DFT results

tetragonal P1 Ta1 [I4_1md, No. 109], pressure: 8 GPa by PBEsol → elastic constant C44 123.4 GPa, Poisson's ratio (Hill average) 0.281, longitudinal speed of sound in a polycrystal 6.009 km/s, transverse speed of sound in a polycrystal 3.318 km/s, elastic Debye temperature 446.8 K
tetragonal Al1 Nb1 Rh1 Ru1 [P4mm, No. 99] by PET-OMat-S (machine-learned potential) → volume 14.9 Å³/atom
face-centered tetragonal In, under uniaxial strain of -1.2% in the [100] direction by PBE+D3 → density of states within about 0.2 eV of the Fermi level 0.452 states/eV per atom, mean Fermi velocity 14.66 10⁵ m/s, Drude plasma energy (mean over directions) 10.47 eV, resistivity times mean free path, ρλ (mean over directions) 7.188 10⁻¹⁶ Ω m²; vs lab value: unstrained In (I4/mmm): plasma energy = 10.9 eV (unrestricted Drude plus two-Lorentz fit)
rock salt TiC, [110], [001] shear strain component = +3.38% by r2SCAN (remark: without LO-TO splitting) → highest zone-center phonon frequency 525 cm-1
rock salt SrTe, under biaxial strain of +3.6% in the (111) plane by PBEsol → longitudinal speed of sound in a polycrystal 3.455 km/s, transverse speed of sound in a polycrystal 2.047 km/s, elastic Debye temperature 201.9 K
tetragonal ordered ZnS0.5Te0.5 [P-4m2, No. 115], under biaxial strain of +3.6% in the (001) plane by PBEsol on HSE06 bands+SOC → electron mobility at 300 K (mean over directions) 504.1 cm²/(V s), electron mobility at 300 K (in the strained plane, on average) 481.9 cm²/(V s), electron mobility at 300 K (normal to the strained plane) 548.5 cm²/(V s), hole mobility at 300 K (mean over directions) 104.8 cm²/(V s), hole mobility at 300 K (in the strained plane, on average) 124.4 cm²/(V s), hole mobility at 300 K (normal to the strained plane) 65.60 cm²/(V s)
KO3Cl phase II by B3LYP → calculated band gap 7.06 eV; vs lab value: KO3Cl (P21/m): band gap = 8.0 eV (reflection and photoemission yield spectra)
Hf2TiZrN4 [I-4m2] by r2SCAN → phonon-limited resistivity at 300 K 25.5 μΩ cm
orthorhombic Cd1 Mg2 [Cmcm, No. 63] by PET-OMAD-S (machine-learned potential) → volume 20.9 Å³/atom
tetragonal Al1 Ru2 Si1 [P4/mmm, No. 123], superlattice with a 1 + 1 repeat by r2SCAN → resistivity from phonons at 300 K (in the basal plane) 5.499 μΩ cm, resistivity from phonons at 300 K (along c) 6.262 μΩ cm, electron-phonon coupling constant λ 0.233, electrons' mean free path at 300 K 18.63 nm
half-Heusler HfPdSn [F-43m] by LDA → volume 20.1 Å³/atom; vs lab value: volume = 20.83 Å³/atom (diffraction)
Mg2Si [Fm-3m] by PBE → longitudinal speed of sound in a polycrystal 7.639 km/s, transverse speed of sound in a polycrystal 4.804 km/s, elastic Debye temperature 567.0 K; vs lab value: Debye temperature = 450 K (300 K)
hexagonal Cu2 Mo1 Ti1 [P-6m2, No. 187] by EAM (force field) (remark: doubtful: it relaxed to a cell whose proportions differ from the given one's by over 8%) → lowest optical phonon at the zone centre (negative if imaginary) 70.22 cm⁻¹
hexagonal Ti [P6/mmm, No. 191], pressure: 12 GPa by MEAM (force field) → volume 16.2 Å³/atom; vs lab value: Ti (P63/mmc) at ambient pressure: volume = 17.66 Å³/atom (diffraction)
hexagonal diamond Si [P63/mmc] by LAK (remark: without LO-TO splitting) → highest zone-center phonon frequency 526 cm-1; vs lab value: highest zone-centre phonon = 516 cm⁻¹ (4-layer polytype, powder, Raman at room temperature)
2H-SnS2 [P-3m1], at 4.5 GPa by HSE06@PBE → calculated smallest direct gap 2.374 eV; vs lab value: SnS2 (CdI2 type, P-3m1) at ambient pressure: smallest direct gap = 2.88 eV (single crystal, forbidden direct transitions, optical absorption)